Compound  Space group  System  Method  Volume [Å³/atom]  measured
germanium-I  -  -  r2SCAN  22.9  volume = 22.63 Å³/atom (298 K, diffraction)
Ga2AlAs3  Cm  Cm order with 44% unlike pairs  GFN1-xTB (tight binding)  23.2  -
Li6TeO6  R-3  +2.4% biaxial strain in the (0001) plane  PBE  10.5  unstrained Li6TeO6 (R-3): volume = 9.69 Å³/atom (diffraction)
K3ClI2  P-3m1  -2.4% biaxial strain in the (11-20) plane  r2SCAN  38.6  -
Al2PBi  R3m  -  PBEsol  25.7  -
Bi2SeTe2  R3m  -  PBE+D3(BJ)  31.6  -
InAl2N3  Cmc21  -  PBEsol  11.9  -
Ga2BiAlO6  Cm  -  PBEsol  11.9  -
ReWS2Te2  P3m1  -  rVV10  22.2  -
CdZnSe2  P3m1  -  vdW-DF2  29.5  -
CdI2-type palladium ditelluride  -  -  PBE+D3(BJ)  23.8  volume = 23.90 Å³/atom (113 K, diffraction)
antiperovskite PdFe3N  -  -  PBE  11.5  -
rock salt strontium selenide  -  -  PBE  31.4  volume = 30.23 Å³/atom (diffraction)
Ge3Sb2Se3Te3  C2/m  +0.8% biaxial strain in the (001) plane  MACE-MPA-0 (machine-learned potential)  28.0  -
ordered Ta0.5Nb0.5C  P4/mmm  +0.75% uniaxial strain along [110]  r2SCAN  11.2  -
AuBO2  R-3m  -  MACE-MPA-0 (machine-learned potential)  9.0  -